Computed values

formula; space group; system; measured; theory; remark; mean atomic volume [Å³ per atom]
TlSrHg2; Fm-3m; -; -; GGA-PBEsol; doubtful; 27
NaAuC2N2; R-3; -; -; SevenNet-0 (machine-learned potential); -; 19
ferroelectric LiNbO3; R3c; -; volume 10.55 Å³/atom (diffraction); r²SCAN; -; 11
yttrium oxyselenide; P-3m1; -2% uniaxial strain along [0001]; -; LAK; -; 18
In2AlN2Sb; I-4m2; -; -; PET-MAD-S 1.6 (machine-learned potential); -; 18
ordered Zr0.5Ti0.5O2; I-4m2; +1% biaxial strain in the (001) plane; -; LDA; -; 13
HfZrN2; P4/mmm; at 6 GPa; -; RPBE; -; 12
sodium germanate; Cmc2_1; -; volume 13.83 Å³/atom (diffraction); PET-MAD-S 1.6+D3(BJ) (machine-learned potential); -; 13